We ran r²SCAN on LiPtGa2 (space group Fm-3m) and found that its atomic volume is 14 Å^3/atom. As measured, it has a volume of 13.87 Å³/atom (diffraction).
When YMoN2 (space group P-1) is calculated with r²SCAN, the atomic volume is 12 Å^3/atom.
When Sr4BiAsO (space group I4mm) is calculated with r2SCAN+rVV10, the atomic volume is 29 Å^3/atom.
When Ti4N3 (space group R-3m) is calculated with OFR2, the atomic volume is 11 Å^3/atom.